| formula | symmetry | case | theory | remark | volume [Å³/atom] | observed |
|---|---|---|---|---|---|---|
| trigonal Se | - | - | PET-OMat-S+D3(BJ) (machine-learned potential) | - | 25 | volume 27.10 Å³/atom (diffraction) |
| B4NPAs2 | R3m | - | GFN1-xTB (tight binding) | - | 11 | - |
| Mo3InSe3 | P63/m | - | GGA-PBEsol | - | 21 | - |
| V₃Te₄ | #176 | - | GGA-PBEsol | - | 22 | V3Te4 (C2/m): volume 22.29 Å³/atom (diffraction) |
| rhombohedral LiNiO₂ | - | +1.6% biaxial strain in the (0001) plane | PET-OMat-S (machine-learned potential) | - | 9 | - |
| perovskite CsCdF₃ | - | - | SevenNet-0 (machine-learned potential) | - | 19 | - |
| B2 MgAg | Pm-3m | - | r²SCAN+D4 | - | 18 | volume 18.00 Å³/atom (diffraction) |
| Hf₃ZrTi₂N₆ | #2 | -1.6% biaxial strain in the (001) plane | PET-OMat-S (machine-learned potential) | - | 11 | - |
| ordered Si₃.₅Ge₀.₅C₃ | #160 | - | GFN1-xTB (tight binding) | - | 13 | - |
| VNbO₄ | #65 | - | r²SCAN | - | 11 | - |
| ordered Sn₀.₅Ge₀.₅ | #186 | - | GGA-PBE | - | 30 | - |
| ScNbH₂ | #47 | - | PET-MAD-S 1.6 (machine-learned potential) | - | 12 | - |
| InGa2AlP4 | Pm | -1% uniaxial strain along [001] | GGA-PBE | - | 22 | - |
| Sn₃SeTe₂ | #12 | +0.8% uniaxial strain along [010] | r²SCAN | - | 31 | - |
| Nb₃Co₂Ga | #227 | - | GGA-PBE | - | 15 | - |
| WZ GaAs | - | +0.75% biaxial strain in the (0001) plane | GGA-PBEsol | - | 23 | unstrained GaAs (F-43m): volume 22.59 Å³/atom (diffraction) |
| TiSnSi2O8 | P3 | - | LDA | - | 18 | - |
| SnS2 | I4/m | -1.5% uniaxial strain along [001] | LDA | - | 26 | - |
| Si₃H | #164 | +1% biaxial strain in the (0001) plane | LDA | - | 17 | - |
| ScI₃ | #162 | - | LDA | - | 35 | - |
| LiSbO₂ | #156 | at 1 GPa | LDA | doubtful | 14 | - |
| ordered Mg₀.₅Zn₀.₅Se | #186 | - | PBEsol+D3(BJ) | - | 24 | - |
| LaPd₃B | #221 | - | GGA-PBEsol | - | 16 | volume 15.13 Å³/atom (diffraction) |
| PtPdNi₂Si₄ | #6 | -0.75% uniaxial strain along [010] | GGA-PBE | - | 14 | - |
| ordered Sc₀.₅Al₀.₅N | #160 | +1.5% biaxial strain in the (10-10) plane | PET-OMat-S (machine-learned potential) | - | 13 | - |
| In₅AlP₄As₂ | #156 | -2% biaxial strain in the (0001) plane | GFN1-xTB (tight binding) | - | 25 | - |
| luzonite-type Al₀.₂₅Ga₀.₇₅As | - | - | PBEsol+D3 | - | 23 | - |
| delafossite AuAlO₂ | #166 | at 1.5 GPa | SevenNet-l3i5 (machine-learned potential) | - | 11 | - |
| Zn2TiGeO6 | R3 | - | MACE-MPA-0 (machine-learned potential) | - | 10 | - |
| Cd2MgSe3 | I-4m2 | - | GGA-PBEsol | - | 28 | - |
| rock-salt ScN | - | - | GGA-PBE | - | 11 | volume 11.46 Å³/atom (diffraction) |
| CuAl4 | R-3m | - | GGA-PBE | - | 15 | - |